Hg$_4$SSe$_2$Te (I$\bar{4}$2m, no. 121)
functional: PET-OMAD-S (machine-learned potential)
enthalpy of formation: -0.17 eV per atom

NaLuRhSb (P4$_2$22, no. 93)
functional: r2SCAN meta-GGA
enthalpy of formation: -0.47 eV per atom

CuSnBi (P$\bar{4}$3m, no. 215)
functional: GGA-PBEsol
enthalpy of formation: 0.08 eV per atom

NiCoAl$_2$ (P4/mmm, no. 123)
functional: WC
enthalpy of formation: -0.63 eV per atom

cubic Ba$_2$BiTaO$_6$ (Fm$\bar{3}$m, no. 225)
functional: vdW-DF-cx
remark: doubtful: it includes the strain energy of another functional's geometry
enthalpy of formation: -2.73 eV per atom

Mg$_4$SSe$_2$Te (I$\bar{4}$2m, no. 121)
functional: GGA-PBEsol
enthalpy of formation: -1.15 eV per atom

BaLuFe2O5 (P4/mmm)
functional: GGA-PBEsol
enthalpy of formation: -2.27 eV per atom

manganese hexafluorotitanate (MnTiF$_6$) (P$\bar{1}$, no. 2)
functional: GGA-PBEsol
enthalpy of formation: -3.02 eV per atom

NbPt$_7$ (Fm$\bar{3}$m, no. 225)
functional: AM05
enthalpy of formation: -0.30 eV per atom

Cd$_4$Pb$_3$S$_6$Se (R3m, no. 160)
functional: PET-MAD-S 1.6 (machine-learned potential)
enthalpy of formation: -0.66 eV per atom

MgRuNi$_2$C (P4/mmm, no. 123)
functional: AM05
enthalpy of formation: -0.11 eV per atom

CaSnCl$_4$ (C2/m, no. 12)
functional: r²SCAN+rVV10
enthalpy of formation: -1.93 eV per atom

TiRhCu$_2$Ni$_2$ (Imm2, no. 44)
functional: r2SCAN meta-GGA
enthalpy of formation: -0.23 eV per atom

C$_9$H$_7$N$_3$ (P$\bar{1}$, no. 2)
functional: rVV10
enthalpy of formation: 0.02 eV per atom

Sr$_3$SnS$_4$ (Pm$\bar{3}$m, no. 221)
functional: PET-MAD-S 1.6 (machine-learned potential)
enthalpy of formation: -1.99 eV per atom

MnCo$_2$Sn (Fm$\bar{3}$m, no. 225)
functional: OFR2
enthalpy of formation: -0.16 eV per atom
lab value: formation enthalpy -62.41 kJ/mol, or -0.1617 eV/atom (powder, 298 K, high-temperature direct synthesis calorimetry)

SrCaB$_4$C$_4$ (P4/nbm, no. 125)
functional: PET-OMAD-S (machine-learned potential)
enthalpy of formation: -0.34 eV per atom

Al$_8$P$_5$As$_3$ (Amm2, no. 38), ordered Amm2 structure with 38% unlike-atom pairs
functional: DFT-LDA
remark: doubtful: it includes the strain energy of another functional's geometry
enthalpy of formation: -0.55 eV per atom

sodium oxide (Na$_2$O) (P6$_3$/mmc, no. 194)
functional: r2SCAN meta-GGA
enthalpy of formation: -1.18 eV per atom
lab value: Na2O (C1 (antifluorite), Fm-3m): formation enthalpy -418 kJ/mol (298 K)

Sc2PdCu2 (I4/mmm)
functional: r2SCAN meta-GGA
enthalpy of formation: -0.52 eV per atom

K$_2$CAs$_2$ (C2/m, no. 12)
functional: r2SCAN meta-GGA
enthalpy of formation: -0.13 eV per atom

MgHg$_2$Be$_2$Se$_5$ (I$\bar{4}$m2, no. 119)
functional: HSE06 hybrid DFT
enthalpy of formation: -0.70 eV per atom

Cs$_2$MgZnAg$_2$S$_4$ (C222, no. 21)
functional: AM05
remark: doubtful: it includes the strain energy of another functional's geometry
enthalpy of formation: -0.93 eV per atom

SrZnOTe (P6$_3$mc, no. 186)
functional: r2SCAN meta-GGA
enthalpy of formation: -1.84 eV per atom

CaFeC (P4/nmm)
functional: GGA-PBEsol
enthalpy of formation: -0.16 eV per atom

Al7P2As3Sb2 (Cm)
functional: PET-MAD-S 1.6 (machine-learned potential)
enthalpy of formation: -0.51 eV per atom

Ni2Cu3 (P-3m1)
functional: RPA@r²SCAN
enthalpy of formation: 0.29 eV per atom

Mg$_4$PdRh (Cmmm, no. 65)
functional: HSE06 hybrid DFT
remark: doubtful: it includes the strain energy of another functional's geometry
enthalpy of formation: -0.57 eV per atom

V$_3$Hf$_3$GeSi$_2$ (P$\bar{6}$2m, no. 189)
functional: GGA-PBEsol
enthalpy of formation: -0.28 eV per atom

RhNi4 (I4/mmm)
functional: GGA-PBEsol
enthalpy of formation: 0.05 eV per atom

Sc$_3$Ag$_2$Hg (P4/mmm, no. 123)
functional: HSE06 hybrid DFT
enthalpy of formation: -0.38 eV per atom

BaPbAl$_4$Se$_4$Te$_4$ (C222, no. 21)
functional: r2SCAN meta-GGA
enthalpy of formation: -1.00 eV per atom